First-principles data

## fcc yttrium [#225]
r2SCAN meta-GGA results
bulk modulus K: 38 GPa
expt.: Y (P63/mmc): bulk modulus 41.2 GPa (CRC Handbook value)

## β-Ag2Te [P21/c], (001) surface, 3.8 Å film
DFT (PBEsol) results
surface energy per unit area: 0.49 J m⁻²

## orthorhombic Al5GaAs6 [#25], Mg-on-Al substitution (Mg_Al) (site 1 of 3), 10% Mg
DFT (PBE) results
a-axis lattice constant: 4.068 Å
b-axis lattice constant: 12.19 Å
lattice parameter c: 5.778 Å
⟨dNN⟩ (dopant site, 4-fold coordination): 2.590 Å
ΔV_atom/V_atom: 1.277 %

## TiSiO4 [Pmc21]
DFT (PBEsol) results
mean electronic dielectric constant ε∞: 2.737
mean long-wavelength refractive index: 1.654

## trigonal MoSeTe [#164], free-standing 2D crystal, 2 layers
PBE+D2 results
ionization potential: 4.13 eV

## La3Ga [Pm-3m], (111) surface, 11.4 Å film
DFT (PBE) results
average nearest-neighbor distance ⟨dNN⟩: 3.260 Å
vertical distance between the film's topmost and bottommost nuclei: 8.572 Å
closest atom–atom distance: 3.230 Å

## cubic ordered Sn0.625Si0.375 [#215], B-on-Si substitution (B_Si), 1 in 12
DFT (PBEsol) results
a-axis lattice constant: 6.074 Å
⟨dNN⟩ (dopant site, 4-fold coordination): 2.313 Å
ΔV_atom/V_atom: -2.623 %

## HfZrO4 [P21]
SevenNet-l3i5 (machine-learned potential) results
V/N: 12.0 Å³ per atom

## PbC2O4 [P-1], sheet, 2 layers
HSE06@PBE results
ionization potential: 6.68 eV

## YAuSn [P63mc], (10-10) surface, 16.3 Å film
DFT (PBE) results
density of states within about 0.2 eV of the Fermi energy: 0.384 states/eV per atom

## monoclinic Sn2Hf2Se3S5 [#8]
PET-OMAD-S+D3(BJ) (machine-learned potential) results
E_f: -0.99 eV per atom

## wurtzite CdS [P63mc], Se substituting for S, 1 in 18
DFT (PBEsol) results
a-axis lattice constant: 4.140 Å
lattice parameter c: 6.737 Å
⟨dNN⟩ (dopant site, 4-fold coordination): 2.617 Å
ΔV_atom/V_atom: 0.744 %

## rhombohedral Pb2CGe [#160]
DFT (PBEsol) results
remark: doubtful: it includes the strain energy of another functional's geometry
E_f: 1.05 eV per atom

## cubic RhRu3 [#221]
r2SCAN meta-GGA results
E_f: 0.08 eV per atom

## trigonal InCuSSe [#156]
MS2 results
calculated bandgap energy: 0.00 eV
expt.: InCuSSe (alloy, I-42d): band gap 1.2 eV

## orthorhombic ordered Mg0.5Zn0.5 [#51]
DFT (PBE) results
density of states within about 0.4 eV of the Fermi energy: 0.297 states/eV per atom

## (110)-oriented orthorhombic SnWTe4 surface [#74], 8.4 Å film
r2SCAN meta-GGA results
density of states within about 0.2 eV of the Fermi energy: 0.456 states/eV per atom

## tetragonal AlTi5I2 [#139], free-standing 2D crystal, 2 layers
PBE+D3(BJ) results
cleavage energy Ecl: 0.44 J m⁻²

## Al2NiCo, thin film exposing the (110) face, about 10 Å thick, with In for the outermost Al
DFT (PBE) results
average nearest-neighbor distance ⟨dNN⟩: 2.455 Å
thickness d from the bottommost to the topmost atom: 9.272 Å
shortest interatomic distance between a substituted site and the remainder of the film: 2.577 Å

## monoclinic NiFeB2 [#11], neutral Fe vacancy (V_Fe), 32-atom cell, from the pure elements
DFT (PBE) results
remark: doubtful: it includes the strain energy of another functional's geometry
formation energy E_f: 1.78 eV

## rhombohedral FeBi2ScO6 [#146], Sn-on-Fe substitution (Sn_Fe), 1 in 4
DFT (PBEsol) results
remark: not the ground state
total spin moment ms of the cell: 14 Bohr magnetons
maximum atom-resolved spin moment: 3.556 Bohr magnetons

## (0001)-oriented δ-Ni2Al3 surface, 4.9 Å film
DFT (PBE) results
remark: doubtful
density of states within about 0.2 eV of the Fermi energy: 0.400 states/eV per atom

## trigonal AlGaPSb [#156]
PET-OMat-S (machine-learned potential) results
E_f: -0.22 eV per atom

## orthorhombic Ni3CoSi8 [#47], neutral Co-on-Si antisite (Co_Si) (next to 2 Co, 2 Ni and 6 Si), 24-atom cell, from the pure elements
DFT-LDA results
remark: doubtful: it includes the strain energy of another functional's geometry
formation energy E_f: 1.11 eV

## (110)-oriented tetragonal Ti2HfN3 surface [#139], 6.5 Å film
DFT (PBEsol) results
surface energy per unit area: 1.52 J m⁻²

## rhombohedral Al4CuPt3 [#146], Sn-on-Al substitution (Sn_Al) (next to 1 Cu and 6 Pt), 6.25% Sn
r²SCAN+rVV10+SOC results
density of states within about 0.4 eV of the Fermi energy: 0.239 states/eV per atom

## cubic PaSO [#216]
MACE-MPA-0 (machine-learned potential) results
highest zone-center phonon frequency of the computed cell: 362.0 cm-1

## LaBi3 [Pm-3m], (111) surface, 8.7 Å film
vdW-DF2 results
surface energy per unit area: 0.40 J m⁻²

## orthorhombic ordered In0.6Al0.4As [#44]
PET-OMAD-S (machine-learned potential) results
remark: without LO-TO splitting
maximum zone-center phonon frequency (no LO-TO splitting): 342 cm-1

## rhombohedral ordered GaTe0.5Se0.5 [#160], free-standing 2D crystal, 2 layers
DFT-LDA results
remark: doubtful
ionization potential: 4.98 eV

## Ti8Si7Ge [C2/m], neutral Ti vacancy (site 3 of 3), 32-atom cell, from the pure elements
DFT (PBEsol) results
formation energy E_f: 1.72 eV

## orthorhombic SnSi2 [#74]
PET-OMAD-S (machine-learned potential) results
E_f: 0.10 eV per atom